In2Sb2C4N2H16Se7 (C2/c): theory against experiment

Volume. In the lab it is 15.86 Å³/atom (296 K, diffraction). Calculations give 15.53 Å³/atom with r2SCAN+rVV10.